{"compound": "InGaAs2 (100) surface", "space_group": "P-4m2, No. 115", "system": "10.4 Å thick film", "method": "HSE06 hybrid DFT", "theoretical bandgap [eV]": 1.31, "observed": "Ga0.5In0.5As (alloy, F-43m): band gap = 0.72 eV (polycrystal, 300 K, direct, n = 5e16 to 2.5e18 cm-3, photoconductivity)"}
{"compound": "Ti6C2NO3", "space_group": "C2/m, No. 12", "system": "neutral Ti monovacancy (site 2 of 2), 36 atoms/cell", "method": "HSEsol", "mean density of states in a window of roughly ±0.4 eV centred on EF [states/eV per atom]": 0.278}
{"compound": "CaIrGaAl", "space_group": "R3m", "system": "(11-20) surface, 8.5 Å film", "method": "MACE-MPA-0 (machine-learned potential)", "E_surf [J m⁻²]": 0.98}
{"compound": "Cd25Fe2S27", "space_group": "R3m, No. 160", "system": "pair in the far arrangement", "method": "r2SCAN+rVV10", "remark": "doubtful: it includes the strain energy of another functional's geometry", "pair interaction energy E_int (negative values indicate attraction) [eV]": -0.169}
{"compound": "SnTaNbO6 (010) surface", "space_group": "Cm, No. 8", "system": "7.7 Å thick film", "method": "HSE06 hybrid DFT", "electron affinity (EA) [eV]": 3.04}
{"compound": "rock salt CrN", "method": "HSE12", "remark": "not the ground state", "maximum spin magnetic moment on a single atom [μ_B]": 2.839, "observed": "ordered moment = 2.4 μB (for Cr, in the orthorhombic phase below the Néel point, by neutron diffraction)"}
{"compound": "Mn2Rh6B", "space_group": "Fm-3m, No. 225", "system": "neutral H interstitial defect, relative to the pure elements, supercell of 36 atoms", "method": "SevenNet-l3i5 (machine-learned potential)", "formation enthalpy [eV]": 0.02}
{"compound": "keatite (SiO2)", "space_group": "P43212", "system": "F substituting for O (site 1 of 3), 1 in 24", "method": "r2SCAN0", "remark": "doubtful", "theoretical widest gap in the density of states around EF [eV]": 4.326, "observed": "undoped SiO2 (hexagonal, P3121): band gap = 8.9 eV (direct)"}
{"compound": "Sc5In2Al", "space_group": "I4/mmm, No. 139", "method": "DFT (PBEsol)", "remark": "without LO-TO splitting", "highest-frequency Γ mode without LO–TO splitting [cm-1]": 245}
{"compound": "La2AgSi3", "space_group": "P-6m2, No. 187", "method": "MACE-MPA-0 (machine-learned potential)", "stiffness matrix element C44 [GPa]": 44.17, "Hill-averaged Poisson ratio": 0.270, "longitudinal acoustic velocity (polycrystalline average) [km s⁻¹]": 4.749, "shear sound speed (polycrystalline) [km s⁻¹]": 2.664, "Debye temperature from elastic constants [K]": 311.3}
{"compound": "Ag2HgGeTe4", "space_group": "I-4", "system": "Cd substituting for Hg, 1 in 4", "method": "HSEsol", "theoretical widest gap in the density of states around EF [eV]": 0.499, "theoretical occupied-unoccupied gap [eV]": 0.499}
{"compound": "Nb3SiN", "space_group": "Cmcm, No. 63", "method": "HSE06 hybrid DFT", "remark": "doubtful: the average over energy may be far from the value at the Fermi level itself, and can even change the other way", "mean density of states in a window of roughly ±0.4 eV centred on EF [states/eV per atom]": 0.338}
{"compound": "YRh2Sn", "space_group": "P6_3/mmc, No. 194", "system": "substitutional In impurity at the Sn site, 1 out of 8", "method": "r2SCAN meta-GGA", "energy of substitution [eV]": 0.47}
{"compound": "MgRhSb", "space_group": "F-43m, No. 216", "method": "PET-OMat-S (machine-learned potential)", "average volume per atom [Å³/atom]": 20.4}
{"compound": "Hf6In5Sb (010) surface", "space_group": "Cmmm, No. 65", "system": "19.8 Å thick film", "method": "HSE06 hybrid DFT", "mean density of states in a window of roughly ±0.2 eV centred on EF [states/eV per atom]": 0.478}
{"compound": "ZrRhAl5", "space_group": "P4/mmm, No. 123", "system": "neutral Rh monovacancy, relative to the pure elements, supercell of 28 atoms", "method": "HSE06 hybrid DFT", "remark": "doubtful: it includes the strain energy of another functional's geometry", "formation enthalpy [eV]": 4.01}